Na2Ge2Se5 (Cmcm): calculated and measured properties

### Volume
| source | value | notes |
|---|---|---|
| GGA-PBEsol | 27.17 Å³/atom | calculated |
| MACE-MPA-0 (machine-learned potential) | 28.9 Å³/atom | calculated |
| r2SCAN+rVV10 | 27.24 Å³/atom | calculated |
| experiment | 27.66 Å³/atom | diffraction |